{"formula": "Al8Cu4U", "sg": "I4/mmm", "case": "Mn-on-Cu substitution (Mn(Cu)), sublattice concentration 1/8", "xc": "r2SCAN", "density of states N(E) averaged over approximately E_F ± 0.4 eV [states/eV per atom]": 0.438, "near-E_F spin polarization [%]": 12.04, "total magnetic moment per cell [μB]": 8.375, "largest on-site spin moment [μB]": 2.737}
{"formula": "Sr3Bi2O", "sg": "Cmcm", "xc": "r²SCAN+D3(BJ)", "calculated E_gap [eV]": 0.00}
{"formula": "(0001)-oriented MnPt3 surface", "sg": "P6_3/mmc", "case": "t_film = 4.5 Å", "xc": "HSE06", "remark": "doubtful: it includes the strain energy of another functional's geometry", "surface formation energy [J/m²]": 1.48}
{"formula": "(001)-oriented CaRhSn2 surface", "sg": "Cmcm", "case": "t_film = 3.7 Å", "xc": "SCAN+rVV10", "density of states N(E) averaged over approximately E_F ± 0.2 eV [states/eV per atom]": 0.995}
{"formula": "CdCu4Ge2Se8Zn", "sg": "Amm2", "xc": "PBEsol", "average volume per atom [Å³/atom]": 22.0}
{"formula": "CoFe3Ir4Zr4", "sg": "P2/m", "xc": "PBEsol+DMFT", "highest long-lived on-site d-electron moment in the paramagnetic (PM) phase [μB]": 1.574, "largest instantaneous d-shell moment m_inst [μB]": 2.267, "quasiparticle mass enhancement": 2.760}
{"formula": "NaC (sodium carbide)", "sg": "Immm", "case": "(010) surface, t_film = 8.1 Å", "xc": "r2SCAN", "electron affinity χ [eV]": 1.83}
{"formula": "CGaHf2", "sg": "P6_3/mmc", "case": "In-on-Ga substitution (In(Ga)), sublattice concentration 1/8", "xc": "optB88-vdW", "remark": "doubtful: it includes the strain energy of another functional's geometry", "substitution energy E_sub [eV]": 0.46}
{"formula": "GeSi2O6", "sg": "C2/c", "case": "(010) surface, 11.1 Å film", "xc": "vdW-DF3-opt1", "calculated lowest direct band-gap energy E_dir [eV]": 3.059}
{"formula": "NbS8V2W", "sg": "P3m1", "case": "neutral Li interstitial defect (Li(i)), 36-atom simulation cell", "xc": "r²SCAN+D3(BJ)", "largest host-atom relaxation distance [Å]": 0.142}
{"formula": "SrAg2GeS4", "sg": "Pmn21", "case": "(110) surface, 10.6 Å film", "xc": "PBEsol", "ionization potential (IP) [eV]": 5.02}
{"formula": "α-zinc orthovanadate", "case": "H-on-O substitution (H(O)) (4-fold site), sublattice concentration 1/16", "xc": "LDA", "calculated widest gap in the density of states around E_F [eV]": 2.376, "calculated E_LUMO − E_HOMO [eV]": 0.063, "experiment": "undoped Zn3V2O8 (Cmce): band gap 2.96 eV (powder, UV-vis absorption edge with integrating sphere)"}
{"formula": "Cu2NiPt", "sg": "I4/mmm", "case": "Zn-on-Ni substitution (Zn(Ni)), sublattice concentration 1/8", "xc": "HISS", "density of states N(E) averaged over approximately E_F ± 0.4 eV [states/eV per atom]": 0.404}
{"formula": "Mo9Nb2Ta", "sg": "Immm", "xc": "r2SCAN", "bulk modulus B_0 [GPa]": 252}
{"formula": "Sb2ScY", "case": "(001) slab, ~8 Å thick ({110} of the parent cubic lattice), outermost Sb replaced by P", "xc": "rMS-RPBEl", "ionization potential (IP) [eV]": 3.47}
{"formula": "SbScSeTe2", "sg": "C2/m", "case": "neutral Te on the Se site (Te(Se)) (next to 6 Sb), 30-atom cell, μ_i = μ_i(pure element)", "xc": "r2SCAN", "remark": "doubtful: it includes the strain energy of another functional's geometry", "formation enthalpy [eV]": 0.59}
{"formula": "(110)-oriented CuPt2W surface", "sg": "P4/mmm", "case": "t_film = 7.8 Å", "xc": "LDA", "calculated E_gap [eV]": 0.00}
{"formula": "Pt5InGe", "sg": "P4/mmm", "case": "neutral In vacancy, 28-atom cell, from the pure elements", "xc": "r²SCAN+SOC", "formation enthalpy [eV]": 3.30}
{"formula": "AsB2P", "sg": "Cm", "case": "neutral missing As atom (v(As)), 36-atom supercell under +1.2% (10-10) biaxial strain ({211} of the parent cubic lattice), pure-element chemical potentials", "xc": "LDA", "remark": "doubtful: it includes the strain energy of another functional's geometry", "formation enthalpy [eV]": 5.62}
{"formula": "Al3Au2Hf2IrZr", "sg": "Amm2", "case": "Nb-on-Zr substitution (Nb(Zr)), sublattice concentration 1/4", "xc": "optB86b-vdW", "density of states N(E) averaged over approximately E_F ± 0.4 eV [states/eV per atom]": 0.545}
{"formula": "Li2ReI6", "sg": "P-31m", "xc": "r²SCAN+rVV10", "remark": "not the ground state", "a [Å]": 7.095, "c [Å]": 6.781, "D_calc [g/cm^3]": 5.402, "average nearest-neighbor distance ⟨d_NN⟩ [Å]": 2.781, "mean Li–neighbor distance (6 nearest neighbors) [Å]": 2.921}
{"formula": "(110)-oriented AuMg2Rh surface", "sg": "Fm-3m", "case": "t_film = 8.9 Å", "xc": "HSE06", "electron work function [eV]": 4.25}
{"formula": "Cu2GeSe3TeZn", "sg": "P1", "xc": "PBEsol", "calculated E_gap [eV]": 0.00}
{"formula": "(100)-oriented Ba8La surface", "sg": "I4/mmm", "case": "t_film = 12.6 Å", "xc": "HSE06", "density of states N(E) averaged over approximately E_F ± 0.2 eV [states/eV per atom]": 1.611}